Computed values

[r2SCAN meta-GGA] CaMnO3 (R-3): formation energy = -2.57 eV/atom [lab value: CaMnO3 (Pnma): formation enthalpy -1238 kJ/mol (powder)]
[r2SCAN meta-GGA] SrZn5(101) slab (Pnma) (remark: on (101), C next to Sr, H to Zn): energy of CH4's fragments side by side in r2SCAN = 0.73 eV